Compound	Symmetry	Case	observed	Method	Result
IrFe	R-3m	-	-	PBEsol	maximum site-projected spin moment 2.541 μ_B
RuPbO3	Pm-3m	at 10 GPa	-	HSE06	maximum site-projected spin moment 1.087 μ_B
KNaFe2F7	Imm2	-	-	PBE+U	maximum site-projected spin moment 4.420 μ_B
Cr4NiMgO8	F-43m	(111) biaxial strain, ε = +1.2%	-	PBE	maximum site-projected spin moment 2.744 μ_B
Sr2ScRuO6	R-3	on the lattice of Sr2LaRuO6	unstrained Sr2ScRuO6 (P21/c): ordered moment = 1.97 μB (for Ru, 3 K, neutron powder diffraction)	PBE	maximum site-projected spin moment 1.954 μ_B
RbV3O6F	R-3	-	-	PBE+U	maximum site-projected spin moment 1.100 μ_B
copper difluoride	Pbca	uniaxially strained by +1% along [100]	unstrained CuF2 (monoclinic distorted rutile, P21/c): ordered moment = 0.75 μB (for Cu, neutron powder diffraction)	r2SCAN+D3(BJ)	maximum site-projected spin moment 0.742 μ_B; E_strain 0.280 meV per atom; axial stress under uniaxial loading (tensile positive) 0.842 GPa
manganese(IV) oxide	P42nm	-	MnO2 (rutile, P42/mnm): ordered moment = 2.34 μB (for Mn, neutron scattering)	LDA	maximum site-projected spin moment 2.639 μ_B